Calculated properties

When the (010) surface of AgInS2 in Pna21 (4.1 Å film) is calculated with HSE06@PBE, the valence band maximum below the vacuum level is 6.73 eV.
When a neutral Ga vacancy (site 3 of 3) in InGa5P6 in Cm (36-atom cell, from the pure elements) is calculated with PET-OMat-S (machine-learned potential), the E$_f$ is 4.17 eV.
When Si-site Ga in 3C-carborundum in F$\bar{4}$3m (1-in-16 replacement) is calculated with DFT (LDA) (remark: doubtful: it includes the strain energy of another functional's geometry), the substitution energy E$_{sub}$ is 2.72 eV.
When the (11$\bar{2}$0) facet of CuPt-ordered AlGaAs$_2$ in R3m (6.0 Å thin film) is calculated with DFT-PBE, the valence band maximum below the vacuum level is 5.17 eV.
When the (100) surface of LaTeF in P4/nmm (4.3 Å film) is calculated with DFT-PBEsol, the mean NN distance is 2.697 Å, the extent of the slab's atomic coordinates along the surface normal is 3.685 Å and the min. internuclear distance is 2.494 Å.
When Sn2GeN4 in P21/m is calculated with WC (remark: doubtful: it includes the strain energy of another functional's geometry), the heat of formation is 0.15 eV atom⁻¹.
We ran PW91 on a neutral Zr-on-Mo antisite in ZrMoN2 in P-6m2 (36-atom cell, from the pure elements) (remark: doubtful: it includes the strain energy of another functional's geometry) and found that its E$_f$ is -2.54 eV.
We ran DFT-PBE on Sb-site Ge in CuAl2-type chromium diantimonide (1-in-16 replacement) and found that its cell parameter a is 6.495 Å, its c is 5.713 Å, its mean dopant–neighbour distance over the 5 closest atoms is 2.810 Å and its volumetric strain based on volume per atom is -1.901 %.
We ran PET-OMAD-S (machine-learned potential) on Ag3Cu3Sn2 in Pm and found that its heat of formation is 0.01 eV atom⁻¹.
We ran DFT-PBEsol on the (010) surface of PdNiGeSi in Pmc21 (18.2 Å film) and found that its electronic density of states near the Fermi level (within about 0.2 eV) is 0.383 states/eV per atom.
We ran DFT (r2SCAN) on Sb-site Pb (site 2 of 2) in a sheet of BiSb$_3$O$_4$Br$_4$ (1-in-6 replacement) and found that its cell parameter a is 5.418 Å, its thickness between the outermost atoms is 5.748 Å, its mean dopant–neighbour distance over the 4 closest atoms is 2.607 Å and its ΔA$_{atom}$/A$_{atom}$ is 0.112 %.
We ran PET-OMat-S (machine-learned potential) on the (001) facet of delta′-dititanium nitride (4.4 Å thin film) and found that its specific surface energy is 1.71 J m⁻².
When a neutral Sn monovacancy (next to 1 Ge, 2 Si and 1 Sn) in monoclinic Sn$_2$GeSi$_5$ in Cm (32-atom supercell, elemental reference states) is calculated with PET-OMat-S (machine-learned potential), the E$_f$ is 1.88 eV.
We ran SevenNet-l3i5 (machine-learned potential) on a neutral O monovacancy in tetragonal CuCaO$_2$ in P4/mmm (32-atom supercell, elemental reference states) and found that its E$_f$ is 2.09 eV.
When V2NbB3 in P-3m1 is calculated with DFT-PBE, the electronic density of states near the Fermi level (within about 0.4 eV) is 0.277 states/eV per atom.
When monoclinic MoHfTi$_2$C$_4$ in P2/m is calculated with DFT-PBEsol, the electronic density of states near the Fermi level (within about 0.4 eV) is 0.355 states/eV per atom.
We ran DFT-PBEsol on Zr3Al in Pm-3m and found that its cell parameter a is 4.328 Å, its crystal density is 6.159 g/cm^3, its mean NN distance is 3.060 Å and its min. internuclear distance is 3.060 Å. As measured, it has a = 4.381 Å (L1_2) and a density of 5.971 g/cm³ (X-ray density).
We ran DFT-PBEsol on orthorhombic ZnMgSiO$_4$ in Imma and found that its cell parameter a is 5.629 Å, its unit-cell parameter b is 5.759 Å and its c is 8.518 Å.
We ran RPBE on the (10-10) surface of hcp Zn in P63/mmc (9.1 Å film) (remark: doubtful: it includes the strain energy of another functional's geometry) and found that its specific surface energy is 0.40 J m⁻². Experimentally, Zn (P63/mmc) has a mean surface energy of 0.83 J/m² (at melting point).
We ran DFT-PBE on orthorhombic PdPtTi$_2$Si$_2$ in Pmn2$_1$ and found that its mean atomic volume is 14.9 Å³/atom.
When tetragonal InAlN$_2$ in P4/mmm is calculated with MACE-MPA-0 (machine-learned potential), the mean atomic volume is 11.0 Å³/atom.
We ran PET-OMAD-S (machine-learned potential) on the (101) facet of tetragonal titanium diantimonide in I4/mcm (4.3 Å thin film) and found that its specific surface energy is 1.01 J m⁻².
When monoclinic CuAgF$_4$ in P2$_1$/c is calculated with DFT-PBE, the heat of formation is -1.29 eV atom⁻¹.
When the (11$\bar{2}$0) facet of trigonal AlGaNP in P3m1 (3.5 Å thin film) is calculated with DFT (r2SCAN), the specific surface energy is 0.40 J m⁻².
When the (11$\bar{2}$0) facet of trigonal HfSiC$_2$ in P3m1 (10.1 Å thin film) is calculated with WC, the valence band maximum below the vacuum level is 3.82 eV.
When the (001) facet of m-zirconium(IV) oxide (10.6 Å thin film) is calculated with DFT (LDA) (remark: doubtful: it includes the strain energy of another functional's geometry), the specific surface energy is 1.82 J m⁻². Experiment gives ZrO2 (monoclinic, P21/c) a mean surface energy of 3.4 J/m² (surface enthalpy, anhydrous surface, averaged over facets, calorimetry on nanoparticles).
We ran MACE-MPA-0 (machine-learned potential) on C-site N (site 2 of 3) in hexagonal tin monocarbide in P6$_3$mc (1-in-24 replacement) and found that its substitution energy E$_{sub}$ is -1.05 eV.
When the (010) facet of orthorhombic FeCo in Cmmm (10.0 Å thin film) is calculated with DFT (LDA), the WF is 5.28 eV.
We ran LDA (VWN) on C1b MnNiSb (remark: doubtful: the average over energy may be far from the value at the Fermi level itself, and can even change the other way) and found that its spin polarisation near the Fermi level is 55.23 %.
When the (111) facet of vacancy-ordered double perovskite cesium hexabromostannate(IV) in Fm$\bar{3}$m (6.2 Å thin film) is calculated with DFT-PBEsol, the valence band maximum below the vacuum level is 6.31 eV.
When a two-dimensional structure of epsilon-gallium monoselenide (3L) is calculated with r²SCAN+rVV10, the calculated direct gap E$_g$,dir is 1.669 eV. In experiments on bulk GaSe (P-6m2), the smallest direct gap is 2.13 eV (10 K, quoted from Cingolani 1988).
When Ga-site Zn in a sheet of AlGaO$_3$ (1-in-7 replacement) is calculated with hybrid DFT (HSE06) (remark: doubtful), the WF is 9.16 eV.